Computed values

formula & space group & system & method & remark & result & experiment \\
\hline
SbO$_2$(OH) & P$\bar{1}$, triclinic & - & r2SCAN+D4 & - & bulk modulus B$_0$ 55 GPa & - \\
Zn(N$_3$)$_2$ & C2, monoclinic & - & r2SCAN+rVV10 & - & ΔH$_f$ 0.35 eV/atom & Zn(N3)2 (phase not stated): formation enthalpy 52 kcal/mol (298.15 K) \\
WSeS & C2/m & - & HSE & - & theoretical minimum vertical gap between the valence and conduction bands 1.68 eV; theoretical band gap with SOC 1.45 eV & WSeS (P3m1): optical gap 1.84 eV (film, 1 layer, photoluminescence band centre); WSeS (alloy, P63/mmc): optical gap 1.77 eV (1 layer, micro-photoluminescence peak) \\
zinc blende LiBr & - & (211) facet & r2SCAN+rVV10 & - & surface energy γ 0.38 J/m2 & - \\
Cu$_2$BeSnTe$_4$ & I$\bar{4}$, tetragonal & (123) facet & r2SCAN+rVV10 & may be polar & surface energy γ 0.56 J/m2 & - \\
Fe$_3$Co & P4$_2$/mmc, tetragonal & - & r²SCAN & - & net spin moment 2.46 Bohr magnetons per atom & Fe3Co (phase not stated): saturation moment per atom 2.5 μB (approximate peak value of Fe-Co alloys near this composition) \\
Cu$_2$Au$_2$O$_3$ & I4$_1$/amd, tetragonal & - & r²SCAN & - & ΔH$_f$ -0.44 eV/atom & - \\
Ga$_2$Mo$_3$O$_{12}$ & Pbcn, orthorhombic & - & r2SCAN+U & - & D$_{calc}$ 3.79 g/cm³; energy relative to the most stable decomposition products -1 meV per atom & - \\
Lu$_2$InSi$_2$ & P4/mbm, tetragonal & - & r²SCAN & - & ΔH$_f$ -0.65 eV/atom & - \\
LiTeOF$_5$ & P$\bar{1}$, triclinic & - & r²SCAN & - & theoretical electronic band gap 4.20 eV & - \\
V$_9$Te$_8$ & Pm, monoclinic & - & r²SCAN & - & D$_{calc}$ 6.23 g/cm³; energy relative to the most stable decomposition products 73 meV per atom; E$_{coh}$ 4.07 eV/atom; density of states at the Fermi level 0.21 per eV per atom & - \\
Cs$_4$Zn$_3$As$_2$S$_2$ & Pccm, orthorhombic & - & HSE06+D3 & - & ΔH$_f$ -0.84 eV/atom & - \\
AgScZrTiTe$_6$ & P312, trigonal & (0001) facet & the study of adsorption in HSE06 (starting from r2SCAN's structures) & - & hydrogen adsorption energy calculated with the HSE06 hybrid functional 1.09 eV; adsorption energy E$_{ads}$ of CO calculated with the HSE06 hybrid functional -0.63 eV; HSE06 adsorption energy difference E$_{ads}$(H) − E$_{ads}$(CO) 1.72 eV & - \\
InRh(BO3)2 & R-3 & - & r²SCAN & - & ΔH$_f$ -2.01 eV/atom & - \\
monoclinic Sr$_2$CaWO$_6$ & - & - & r²SCAN & - & modulus of rigidity 65 GPa; modulus of elasticity in tension 167 GPa & - \\
Ti$_5$S$_2$ & I4/mmm, tetragonal & - & r2SCAN+rVV10 & - & ΔH$_f$ -0.91 eV/atom & - \\
Ca$_2$Sn$_2$SeS$_3$ & I4/mmm, tetragonal & - & r2SCAN+rVV10 & - & D$_{calc}$ 4.20 g/cm³; energy relative to the most stable decomposition products 60 meV per atom; E$_{coh}$ 4.34 eV/atom; density of states at the Fermi level 0.00 per eV per atom & - \\
Mn$_{12}$CP$_{23}$ & P1, triclinic & - & r²SCAN & the magnetic order is undecided & net spin moment 0.00 Bohr magnetons per atom & - \\
Pd4SnSb3 & Imm2 & - & r²SCAN & - & bulk modulus B$_0$ 117 GPa & - \\
Mg$_4$SbTe$_2$Br & I$\bar{4}$2m, tetragonal & - & r2SCAN+rVV10 & - & D$_{calc}$ 3.51 g/cm³; energy relative to the most stable decomposition products 101 meV per atom; E$_{coh}$ 2.96 eV/atom & - \\
Ti$_2$TaCN$_2$ & P4/nmm, tetragonal & - & r²SCAN & - & V/N 10.1 Å^3/atom & - \\
Mg4Ni3Ga2O10 & C2 & - & HSE & - & max. atomic moment 1.71 μB; magnetization 0.00 T; FM stabilisation energy against the most favourable competing order -1.6 meV per magnetic atom & - \\
SrCaO$_2$ & R$\bar{3}$m, rhombohedral & - & HSE & - & theoretical minimum vertical gap between the valence and conduction bands 5.19 eV; theoretical band gap with SOC 4.92 eV & - \\
Zn$_4$Ta$_2$O$_9$ & P$\bar{3}$c1, trigonal & - & HSE & - & theoretical electronic band gap 4.76 eV & - \\
Cd$_4$Ti$_5$N$_4$ & P$\bar{3}$m1, trigonal & - & r²SCAN & - & net spin moment 0.00 Bohr magnetons per atom & - \\
Sc$_3$ZrN & P6$_3$/mmc, hexagonal & - & r²SCAN & - & modulus of rigidity 51 GPa; modulus of elasticity in tension 129 GPa & - \\
SnVO$_4$ & Cmmm, orthorhombic & - & HSE & - & theoretical electronic band gap 2.74 eV & - \\
Na$_7$O(O$_2$)(PO$_4$) & P2$_1$3, cubic & - & r²SCAN & - & V/N 13.3 Å^3/atom & - \\
Al$_5$Mo$_7$N$_{14}$ & C222$_1$, orthorhombic & - & r²SCAN & - & V/N 9.6 Å^3/atom & - \\
Tl2Cu2SnSe4 & Ibam & - & r2SCAN+rVV10 & - & D$_{calc}$ 7.22 g/cm³; energy relative to the most stable decomposition products 32 meV per atom; E$_{coh}$ 3.39 eV/atom; density of states at the Fermi level 0.03 per eV per atom & - \\
CuGeSiP$_3$ & Cm, monoclinic & - & HSE & - & theoretical electronic band gap 0.38 eV & - \\
Y$_7$ScO$_{12}$ & R$\bar{3}$, rhombohedral & (21$\bar{3}$4) facet & r²SCAN & - & surface energy γ 1.35 J/m2 & - \\